formula & symmetry & method & bulk elastic modulus [GPa] & measured \\
\hline
wolframite InTaO$_{4}$ & P2/c, #13 & optB88-vdW & 174 & bulk modulus 179 GPa (powder, X-ray diffraction under pressure) \\
Na2Mg(CO3)2 & R-3 & revPBE+D3 & 68 & bulk modulus 68.6 GPa (single crystal, synchrotron single-crystal XRD in a diamond-anvil cell) \\